Computed values

| formula | symmetry | system | theory | remark | top optical phonon [cm-1] | lab value |
|---|---|---|---|---|---|---|
| rhombohedral Hf2ZrN2 | R-3m | - | PET-OMAD-S (machine-learned potential) | without LO-TO splitting | 516 | - |
| In3GaSe3S | - | sheet, -0.75% biaxial strain in its plane | PBEsol | without LO-TO splitting | 302 | - |
| rhombohedral LaTaO4 | R-3m | - | PBE | without LO-TO splitting | 684 | LaTaO4 (P21/c): highest zone-centre phonon = 832 cm⁻¹ (polycrystal, 97.5% dense, infrared reflectivity fit) |
| wurtzite GaAs | P63mc | (10-10)-plane biaxial strain: +2%, cell clamped out of plane | PBE | without LO-TO splitting | 247 | GaAs (P63mc): highest zone-centre phonon = 267 cm⁻¹ (nanostructure, Raman scattering at room temperature) |
| hexagonal InAlO3 | P63/mmc | ε_[0001] = -1%, uniaxial | PBEsol | without LO-TO splitting | 778 | - |
| Al3P2As | Imm2 | -2.25% uniaxial strain along [001], other dimensions held | PBEsol | without LO-TO splitting | 445 | - |
| hcp Re | - | ε_[1-100] = +1.6%, uniaxial | PET-OMat-S (machine-learned potential) | without LO-TO splitting | 124 | - |
| tetragonal HfZrS4 | I-4m2 | - | PET-OMat-S (machine-learned potential) | without LO-TO splitting | 323 | - |
| kalsilite (KAlSiO4) | P63 | - | PBEsol | without LO-TO splitting | 1100 | - |
| tetragonal ZnSnSb2 | I-42d | P = 4 GPa | optB88-vdW | without LO-TO splitting | 224 | - |
| rhombohedral Hg5SeTe4 | R3m | - | Stillinger-Weber (force field) | without LO-TO splitting | 201 | - |
| alpha-SnO | P4/nmm | +1.2% biaxial strain in the (001) plane | r²SCAN+D3(BJ) | without LO-TO splitting | 457 | - |